Simulation summary

Q: What does DFT (r2SCAN) give for barium zinc fluoride (Cmc21, #36)?
A: The mean atomic volume is 14.8 Å^3/atom.
When it is measured, the volume is 14.83 Å³/atom (150 K, diffraction).

Q: What does revPBE+D3 give for hexagonal manganese arsenide?
A: The mean atomic volume is 14.8 Å^3/atom.
As measured, MnAs (Pnma) has a volume of 16.73 Å³/atom (diffraction).

Q: What does r²SCAN+rVV10 give for Cs2CrO4 (Pnma)?
A: The mean atomic volume is 20.6 Å^3/atom.
When it is measured, the volume is 20.71 Å³/atom (diffraction).

Task: estimate the vdW-DF-cx result for erbium disilicide (P6/mmm, #191).
Answer: mean atomic volume 18.3 Å^3/atom